Simulation summary

Dy4AsS3 [Pm-3m, cubic]; linear response in r2SCAN; electron-phonon coupling strength 0.50
rock-salt LaO [Fm-3m]; linear response in r2SCAN; electron-phonon coupling strength 1.12; vs expt.: electron–phonon coupling constant 0.68 (polycrystal, by McMillan's formula, McMillan equation)
Mo3Si4 [I4/mmm]; linear response in r2SCAN; electron-phonon coupling strength 0.19
NdRu2B2 [Fddd, orthorhombic], spin-orbit: if heavy; linear response in r2SCAN; electron-phonon coupling strength 0.48
Sc5O7 [C2/m, monoclinic]; linear response in r2SCAN; electron-phonon coupling strength 0.301
PdP3 [Im-3]; linear response in r2SCAN; electron-phonon coupling strength 0.65
ScHfGe4 [Amm2, orthorhombic]; linear response in r2SCAN; electron-phonon coupling strength 0.32
B1 zirconium(IV) carbide; linear response in r2SCAN; electron-phonon coupling strength 0.19
Sc8GaS4 [I4/m, tetragonal]; linear response in r2SCAN; electron-phonon coupling strength 0.24
Zr2Mo2C3 [C2/m]; linear response in r2SCAN; electron-phonon coupling strength 0.50
ordered Ga0.25Al0.75 [Pm-3m, cubic]; linear response in r2SCAN; electron-phonon coupling strength 0.534
ScHfSn [P6_3/mmc, hexagonal]; linear response in PBEsol; electron-phonon coupling strength 0.67
ScZr4N4 [C2/m], spin-orbit: if heavy; linear response in r2SCAN; electron-phonon coupling strength 0.64
TiMo7 [P4/mmm]; linear response in r2SCAN; electron-phonon coupling strength 0.28
ScRhSi2 [Pnma, orthorhombic]; linear response in r2SCAN; electron-phonon coupling strength 0.22
Ho2Ir2Si [C2/c, monoclinic]; linear response in r2SCAN; electron-phonon coupling strength 0.75
ZnSc6S4 [Cmcm, orthorhombic]; linear response in r2SCAN; electron-phonon coupling strength 0.41
Ti3AlC2 [P63/mmc]; linear response in r2SCAN; electron-phonon coupling strength 0.19
Nb8In [I4/mmm]; linear response in r2SCAN; electron-phonon coupling strength 0.99
InTi4N3 [P6_3/mmc, hexagonal]; linear response in r2SCAN; electron-phonon coupling strength 0.20
Ta4C3 [R3m, rhombohedral]; linear response in r2SCAN; electron-phonon coupling strength 0.29
D023 zirconium trialuminide; linear response in r2SCAN; electron-phonon coupling strength 0.18
Zr2TiN3 [Immm, orthorhombic]; linear response in PBEsol; electron-phonon coupling strength 0.81
MgZr5N6 [C2/m]; linear response in r2SCAN; electron-phonon coupling strength 0.63